{"formula": "cubic BaZrO3", "sg": "Pm-3m", "case": "+1.5% shear strain between [001] and [110]", "xc": "DFT (PBE)", "average nearest-neighbour interatomic distance [angstrom]": 2.284, "minimum first-shell distance around Zr [angstrom]": 2.112, "longest center-to-vertex distance in the Zr coordination polyhedron [angstrom]": 2.112}
{"formula": "WZ aluminium arsenide", "case": "+3% equibiaxial strain in (0001)", "xc": "GFN1-xTB (tight binding)", "energy difference ΔE with respect to the unstrained lattice [meV/atom]": 15.73, "average in-plane stress (σxx + σyy)/2 (tensile > 0) [GPa]": 3.661}
{"formula": "MoWB8", "sg": "No. 12", "xc": "DFT (PBEsol)", "minimum first-shell distance around B [angstrom]": 1.778, "longest center-to-vertex distance in the B coordination polyhedron [angstrom]": 1.936}
{"formula": "Hf6CN5", "sg": "P-3m1", "case": "+0.5% uniaxial strain along [1-100]", "xc": "PET-OMat-S (machine-learned potential)", "volume per atom [Å^3/atom]": 11.8}
{"formula": "cubic mercury difluoride", "xc": "GW (G0W0@PBE)", "calculated direct band gap [eV]": 2.574}
{"formula": "FeZn", "sg": "No. 221", "xc": "optB88-vdW", "magnetic moment [μB/atom]": 1.01}
{"formula": "YGa2AlP4", "sg": "Pm", "xc": "DFT-LDA", "density ρ [g/cc]": 3.560, "average nearest-neighbour interatomic distance [angstrom]": 2.370, "a-axis lattice constant [angstrom]": 6.413, "b-axis lattice constant [angstrom]": 3.913, "c lattice constant [angstrom]": 7.049, "lattice parameter β (conventional cell) [deg]": 90.40}
{"formula": "Si3Ge3N8", "sg": "No. 6", "xc": "DFT (PBEsol)", "a-axis lattice constant [angstrom]": 7.815, "b-axis lattice constant [angstrom]": 2.995, "c lattice constant [angstrom]": 7.845, "density ρ [g/cc]": 4.313, "average nearest-neighbour interatomic distance [angstrom]": 1.762, "lattice parameter β (conventional cell) [deg]": 119.7}
{"formula": "CuAl3", "sg": "P4/mmm", "xc": "r2SCAN meta-GGA", "density of states within about 0.2 eV of the Fermi energy [states/eV per atom]": 0.279, "average Fermi velocity [10⁵ m/s]": 11.50}
{"formula": "lead(II) metasilicate", "sg": "No. 221", "xc": "DFT (PBE)", "direction-averaged hole mass mh (harmonic mean) [m_0]": 0.499}
{"formula": "CdHg4S5", "sg": "No. 160", "case": "-0.8% equibiaxial strain in (0001)", "xc": "DFT (PBEsol)", "out-of-plane strain normal to (0001) [%]": 0.762}
{"formula": "rubidium hexaiodostannate(IV)", "sg": "No. 225", "case": "(001) in-plane biaxial strain of +2.4%, no out-of-plane cell relaxation", "xc": "DFT (PBE)", "remark": "doubtful: the gap is so narrow that the bands may be inverted", "direction-averaged hole mass mh (harmonic mean) [m_0]": 1.030}
{"formula": "GeSi4C5", "sg": "No. 160", "xc": "DFT (PBE)", "direction-averaged hole mass mh (harmonic mean) [m_0]": 0.579}
{"formula": "Cd2AsI", "sg": "No. 160", "xc": "HSE06+D3(BJ)", "calculated energy band gap [eV]": 0.54}
{"formula": "Ta4InTe4Se4", "sg": "No. 216", "xc": "LAK", "remark": "doubtful: the average over energy may be far from the value at the Fermi level itself, and can even change the other way", "density of states within about 0.4 eV of the Fermi energy [states/eV per atom]": 0.597}
{"formula": "MnP-type NiSi", "sg": "Pnma", "case": "+1.6% biaxial strain in the (001) plane", "xc": "DFT (PBEsol)", "longest center-to-vertex distance in the Si coordination polyhedron [angstrom]": 2.704, "out-of-plane strain normal to (001) [%]": -1.651}
{"formula": "Pb2GeSTe2", "sg": "No. 156", "xc": "GLLB-SC", "electron effective mass m* [m_0]": 0.16}
{"formula": "L10 MnPd", "sg": "P4/mmm", "case": "+4.5% shear strain between [100] and [001]", "xc": "WC", "magnetic moment [μB/atom]": 0.00}
{"formula": "CrNiB8", "sg": "No. 12", "xc": "DFT (PBEsol)", "⟨d⟩ from the Ni site to its 12 NNs [angstrom]": 2.165}
{"formula": "Fe5Pt2Ni3", "sg": "P4/mmm", "case": "-0.5% biaxial strain in the (001) plane", "xc": "WC", "calculated energy band gap [eV]": 0.00}
{"formula": "Zn4As2S", "sg": "P3m1", "xc": "DFT (PBEsol)", "density ρ [g/cc]": 4.651, "average nearest-neighbour interatomic distance [angstrom]": 2.319, "a-axis lattice constant [angstrom]": 4.102, "c lattice constant [angstrom]": 10.86, "average distance from the Zn site to its first coordination shell [angstrom]": 2.462}
{"formula": "In2AsAlN4", "sg": "No. 6", "xc": "DFT (PBE)", "density ρ [g/cc]": 5.496, "average nearest-neighbour interatomic distance [angstrom]": 1.962, "a-axis lattice constant [angstrom]": 5.462, "b-axis lattice constant [angstrom]": 3.328, "c lattice constant [angstrom]": 6.460, "lattice parameter β (conventional cell) [deg]": 94.15}
{"formula": "WSSe", "sg": "No. 187", "xc": "MS2", "calculated energy band gap [eV]": 0.82, "observed": "WSSe (P3m1): optical gap = 1.84 eV (film, 1 layer, photoluminescence band centre)"}
{"formula": "TiBiFe2O6", "sg": "No. 146", "case": "-1.5% [11-20] uniaxial strain", "xc": "DFT (PBE)", "remark": "doubtful: the cells may differ in a second way, such as a distortion that only some of them made, so their differences needn't come from the stated change", "a-axis lattice constant [angstrom]": 5.336, "c lattice constant [angstrom]": 14.50, "density ρ [g/cc]": 6.544, "average nearest-neighbour interatomic distance [angstrom]": 1.978, "minimum first-shell distance around O [angstrom]": 1.899, "longest center-to-vertex distance in the O coordination polyhedron [angstrom]": 2.302}